Simulation summary

[HSE06] rhombohedral RuNaF6 in R-3, rhombohedral (remark: doubtful: it relaxed to a cell whose proportions differ from the given one's by over 8%): volume = 17.3 Å³/atom
[r²SCAN] trigonal ordered Mg0.125Zn0.875S in P3m1, trigonal: volume = 20.0 Å³/atom
[PBEsol] orthorhombic NaO8 in F222, orthorhombic: volume = 12.6 Å³/atom
[r²SCAN] orthorhombic SnBa3S4 in Pmm2, orthorhombic, at a pressure of 8 GPa: volume = 26.2 Å³/atom
[PET-OMat-S (machine-learned potential)] Y2Ni2Ga in Immm, +0.75% biaxial strain in the (001) plane: volume = 18.7 Å³/atom
[r²SCAN] MgAg2TiS4 in I-4: volume = 22.7 Å³/atom
[r²SCAN] rhombohedral NbSrO3 in R-3c, rhombohedral: volume = 13.1 Å³/atom; vs lab value: NbSrO3 (Pnma): volume 13.07 Å³/atom (diffraction)
[PET-MAD-S 1.6 (machine-learned potential)] HfLi2 in P6/mmm: volume = 18.6 Å³/atom
[SevenNet-0 (machine-learned potential)] orthorhombic Ta2O5 in Cmmm, orthorhombic: volume = 14.1 Å³/atom; vs lab value: Ta2O5 (Pmmm): volume 12.73 Å³/atom (diffraction)
[WC] tetragonal Al2YLa in P4/mmm, tetragonal: volume = 24.7 Å³/atom
[vdW-DF3-opt2] RuO4 in I-42m, at 3 GPa: volume = 13.3 Å³/atom
[PET-OMAD-S (machine-learned potential)] hexagonal ordered Si0.5Sn0.5 in P-6m2, hexagonal, -1% (0001) biaxial strain: volume = 26.4 Å³/atom